DFT results

HSE gives monoclinic magnesium metastannate (C2/m, monoclinic) a calculated lowest direct band-gap energy E_dir of 4.006 eV.

HISS predicts that rhombohedral Ga3NO3 (R-3m, rhombohedral) has a calculated lowest direct band-gap energy E_dir of 4.379 eV.

HSE06+D3(BJ) predicts that rhombohedral SbN9 (R-3, rhombohedral) (pressure: 2 GPa) has a calculated lowest direct band-gap energy E_dir of 3.553 eV.

rev-vdW-DF2 predicts that scheelite-type lutetium orthovanadate (I41/a, tetragonal) has a calculated lowest direct band-gap energy E_dir of 2.467 eV. Measurements on LuVO4 (I41/amd) find a band gap of 3.8 eV (single crystal).

OFR2 gives orthorhombic ZnCd3S2Te2 (Pmm2, orthorhombic) a calculated lowest direct band-gap energy E_dir of 0.740 eV.

WC predicts that rhombohedral BiAuS2 (R-3m, rhombohedral) (ε_biax = -0.75% in the (0001) plane) has a calculated lowest direct band-gap energy E_dir of 1.532 eV.

HSEsol predicts that cubic PtLaSb (F-43m, cubic) has a calculated lowest direct band-gap energy E_dir of 0.760 eV.

HISS predicts that InAl4PAs4 (R3m) (-1.5% uniaxial strain along [0001]) has a calculated lowest direct band-gap energy E_dir of 2.304 eV.

GLLB-SC predicts that F (I4/m) (at 1 GPa) has a calculated lowest direct band-gap energy E_dir of 5.946 eV.

DD-r2SCANH predicts that rhombohedral WLa6O12 (R-3, rhombohedral) has a calculated lowest direct band-gap energy E_dir of 5.558 eV.

HISS predicts that rhombohedral ZnGeIn4O8 (R3m, rhombohedral) has a calculated lowest direct band-gap energy E_dir of 1.990 eV.

HSEsol predicts that AlB2P3 (P3m1) (-0.75% uniaxial strain along [0001]) has a calculated lowest direct band-gap energy E_dir of 2.252 eV.

GGA-PBEsol predicts that BeHgS2 (Pmc21) has a calculated lowest direct band-gap energy E_dir of 1.138 eV.

LDA predicts that monoclinic CdAg2SiSSe3 (Cm, monoclinic) (ε_biax = +1% in the (001) plane) has a calculated lowest direct band-gap energy E_dir of 0.318 eV.

LDA predicts that In2Al2PSb3 (Pmm2) has a calculated lowest direct band-gap energy E_dir of 0.206 eV.

GGA-PBEsol gives tetragonal ScSr2O3H (I4mm, tetragonal) a calculated lowest direct band-gap energy E_dir of 4.240 eV.

GGA-PBEsol predicts that otavite (cadmium carbonate) (pressure: 4.5 GPa) has a calculated lowest direct band-gap energy E_dir of 3.855 eV.

HSE06+D3(BJ) gives rhombohedral Hf3S5Se (R3, rhombohedral) a calculated lowest direct band-gap energy E_dir of 2.210 eV, a hole effective mass (harmonic mean over directions) of 0.572 m_e, a Voigt–Reuss–Hill shear modulus of 32.53 GPa, a Hill-averaged Young's modulus of 78.66 GPa, an elastic stiffness coefficient c11 of 153.2 GPa and an elastic stiffness coefficient c12 of 27.46 GPa. As measured, Hf3S5Se (alloy, P-3m1) has a band gap of 1.73 eV (300 K, optical absorption edge).

HISS gives rhombohedral ZnHg3MgTe5 (R3m, rhombohedral) (under uniaxial strain of +2.4% in the [11-20] direction) a calculated lowest direct band-gap energy E_dir of 0.774 eV, a total energy per atom referenced to zero strain of 2.873 meV atom⁻¹ and a stress along the uniaxial loading direction (positive for tension) of 1.163 GPa.

GW (G₀W₀@HSE06) predicts that tetragonal aluminum monoxycarbide (I-42d, tetragonal) has a calculated lowest direct band-gap energy E_dir of 3.832 eV.

r²SCAN predicts that trigonal K6O2S (P-31m, trigonal) (pressure: 6 GPa) has a calculated lowest direct band-gap energy E_dir of 2.246 eV.

TASK predicts that rhombohedral MgCsN3O6 (R3, rhombohedral) has a calculated lowest direct band-gap energy E_dir of 3.533 eV.

r2SCAN+D3(BJ) predicts that orthorhombic TiBa2OS3 (Immm, orthorhombic) has a calculated lowest direct band-gap energy E_dir of 1.076 eV.

HSE12 predicts that orthorhombic diphosphorus trisulfide (Pnma, orthorhombic) has a calculated lowest direct band-gap energy E_dir of 1.824 eV.